Compound	Symmetry	Case	Theory	Remark	Result	expt.
Sc3BTl	Pm-3m	-	PBE	-	average DOS within approximately ±0.2 eV of the Fermi level 0.901 states/eV per atom; arithmetic mean of the Voigt and Reuss shear moduli 54.67 GPa; modulus of elasticity (Hill average) 132.5 GPa; C11 161.3 GPa; C12 34.38 GPa; C44 49.47 GPa	-
antiperovskite Mn3GaC	Pm-3m	-	LDA	-	average DOS within approximately ±0.2 eV of the Fermi level 0.790 states/eV per atom; spin polarisation of the electronic states near the Fermi level -39.51 %; maximum atom-resolved spin moment 1.478 μB	ordered moment = 1.8 μB (for Mn, in the antiferromagnetic state, by neutron diffraction)
tetragonal WSi2	I4/mmm	-	LDA	-	average DOS within approximately ±0.2 eV of the Fermi level 0.081 states/eV per atom	-
BaFe2P2I2	Immm	uniaxially strained by +1% along [100]	PBEsol	doubtful	average DOS within approximately ±0.2 eV of the Fermi level 0.389 states/eV per atom; spin polarisation of the electronic states near the Fermi level 0.49 %	-
V4CN3	Cmmm	-	LAK	-	average DOS within approximately ±0.2 eV of the Fermi level 0.728 states/eV per atom	-
LiYCu4	F-43m	-	PBEsol	-	average DOS within approximately ±0.2 eV of the Fermi level 0.614 states/eV per atom	-
Hg2BiCl	R3m	-	r2SCAN+rVV10	-	average DOS within approximately ±0.2 eV of the Fermi level 0.184 states/eV per atom	-
Ba2ZrVS6	P-3m1	-	optB86b-vdW	-	average DOS within approximately ±0.2 eV of the Fermi level 0.360 states/eV per atom; spin polarisation of the electronic states near the Fermi level 53.54 %; maximum atom-resolved spin moment 0.426 μB	-
A15 V3Ni	-	-	LDA	-	average DOS within approximately ±0.2 eV of the Fermi level 1.424 states/eV per atom	-
RbWP2F	P4/mmm	-	PBE	-	average DOS within approximately ±0.2 eV of the Fermi level 0.553 states/eV per atom	-
Ti4WCN4	Imm2	-	r2SCAN	-	average DOS within approximately ±0.2 eV of the Fermi level 0.440 states/eV per atom	-
CoAl3	P4/mmm	uniaxially strained by -1.2% along [100]	PBE	-	average DOS within approximately ±0.2 eV of the Fermi level 0.441 states/eV per atom; average vF 5.832 10⁵ m/s; elastic strain energy 1.256 meV per atom; applied uniaxial stress (σ > 0 for tension) -2.387 GPa	-
NaTlIn2C2	P-6m2	-	PBEsol	-	average DOS within approximately ±0.2 eV of the Fermi level 0.249 states/eV per atom; arithmetic mean of the Voigt and Reuss shear moduli 19.73 GPa; modulus of elasticity (Hill average) 52.40 GPa; C11 118.9 GPa; C12 77.07 GPa; C13 17.70 GPa	-
ZrTaNb2N4	P-6m2	+1.5% uniaxial strain along [0001]	r2SCAN+rVV10	-	average DOS within approximately ±0.2 eV of the Fermi level 0.219 states/eV per atom	-
CdMn3Te4	P-3m1	-	r2SCAN+rVV10	not the ground state	average DOS within approximately ±0.2 eV of the Fermi level 0.442 states/eV per atom; spin polarisation of the electronic states near the Fermi level 20.71 %; maximum atom-resolved spin moment 4.313 μB	-
TiNiSb	F-43m	-	PBE	-	average DOS within approximately ±0.2 eV of the Fermi level 1.048 states/eV per atom; average vF 2.544 10⁵ m/s	-
CoRu3Ni2Si3	P3m1	using the CoPt3Ni2Si3 cell parameters	vdW-DF-C09	-	average DOS within approximately ±0.2 eV of the Fermi level 1.132 states/eV per atom; spin polarisation of the electronic states near the Fermi level -8.27 %; maximum atom-resolved spin moment 1.637 μB	-
GeVCSn	R3m	at a pressure of 2 GPa	rev-vdW-DF2	doubtful: the average over energy may be far from the value at the Fermi level itself, and can even change the other way	average DOS within approximately ±0.2 eV of the Fermi level 0.595 states/eV per atom	-
CuSn3	P6_3/mmc	using the CuIn3 cell parameters	r2SCAN+D3(BJ)	doubtful	average DOS within approximately ±0.2 eV of the Fermi level 0.499 states/eV per atom	-
zinc-blende tantalum carbide	-	[001]–[110] shear strain: +6.75%	PBE	-	average DOS within approximately ±0.2 eV of the Fermi level 0.380 states/eV per atom; average vF 6.624 10⁵ m/s; elastic strain energy 17.36 meV per atom; shearing stress 5.709 GPa	-
Zr3CN2	Immm	uniaxially strained by +2% along [001]	PBEsol	-	average DOS within approximately ±0.2 eV of the Fermi level 0.285 states/eV per atom; elastic strain energy 5.920 meV per atom; applied uniaxial stress (σ > 0 for tension) 7.819 GPa	-
HfZrTiSe6	R3	-	LDA	doubtful	average DOS within approximately ±0.2 eV of the Fermi level 0.177 states/eV per atom	-
Ga2Se2Te	R-3m	-	LDA	-	average DOS within approximately ±0.2 eV of the Fermi level 0.307 states/eV per atom; arithmetic mean of the Voigt and Reuss shear moduli 20.38 GPa; modulus of elasticity (Hill average) 53.78 GPa; C11 117.8 GPa; C12 45.98 GPa; C13 34.46 GPa	-
ScB3N4	Pmm2	-	LDA	-	average DOS within approximately ±0.2 eV of the Fermi level 0.183 states/eV per atom	-